Crystal & Symmetry & System & Functional & Remark & Result & experiment \\
\hline
zinc-blende CdSe & - & under uniaxial strain of +3% in the [001] direction & DFT (r2SCAN) & without LO-TO splitting & highest zone-center phonon frequency 166 cm-1 & unstrained CdSe (zincblende, F-43m): zone-centre TO phonon = 169 cm⁻¹ (300 K) \\
Ga$_3$AlO$_6$ & R3 & (0001) biaxial strain, ε = -1% & PBE0@PBE & - & computed band gap 5.58 eV & Al0.5Ga1.5O3 (alloy, monoclinic beta, C2/m): band gap = 5.15 eV (film, XPS energy loss onset) \\
In3PAs2 & I-4m2 & +3% biaxial strain in the (001) plane & GFN1-xTB (tight binding) & - & lowest optical phonon at the zone centre (negative if imaginary) 30.62 cm⁻¹ & - \\
Ta$_4$CN & P31m & (0001) biaxial strain, ε = +1% & DFT (PBEsol) & - & lattice constant a 5.365 Å; lattice constant c 9.731 Å; density 15.40 g/cm³; mean distance to the nearest neighbour 2.161 Å; shortest distance from N to its first shell of neighbours 2.152 Å; longest distance from N to its first shell of neighbours 2.175 Å & - \\
SrHfO3 & P4/mbm & - & PBE0@PBE & - & computed band gap 6.22 eV & SrHfO3 (cubic perovskite, Pm-3m): band gap = 6.1 eV \\
ZrSnS$_4$ & P3m1 & - & hybrid DFT (HSE06) & - & computed band gap 1.70 eV & - \\
HfSnSi$_2$O$_8$ & I$\bar{4}$m2 & (110) biaxial strain, ε = +3% & DFT (PBE) & doubtful & energy relative to the unstrained cell 17.89 meV/atom & - \\
Cu$_2$SnAg & P$\bar{6}$m2 & - & PET-OMat-S (machine-learned potential) & - & bulk modulus 81 GPa & - \\
CuIn$_2$ & P$\bar{3}$m1 & P = 4 GPa & PBE+D3(BJ) & - & volume 19.3 Å³/atom & - \\
HfSSe & - & 2D sheet & hybrid DFT (HSE06) & - & computed band gap 1.45 eV & - \\
Fe2CoNi & Pmmm & -1% uniaxial strain along [010] & MACE-MPA-0 (machine-learned potential) & - & volume 11.5 Å³/atom & - \\
W$_3$Nb & Pm$\bar{3}$m & - & DFT (PBE) & - & lowest optical phonon at the zone centre (negative if imaginary) 100.0 cm⁻¹ & - \\
Pb4Sb2O & I4/mmm & - & MACE-MPA-0 (machine-learned potential) & without LO-TO splitting & highest zone-center phonon frequency 132 cm-1 & - \\
SrCaAsI & Pmm2 & - & DFT (PBEsol) & - & formation energy -1.15 eV/atom & - \\
Ga$_5$PSb$_4$ & I$\bar{4}$ & - & PBEsol+D3 & - & formation energy -0.16 eV/atom & - \\
KMnGeO$_4$ & P2$_1$ & - & PBE+U & - & volume 16.6 Å³/atom & - \\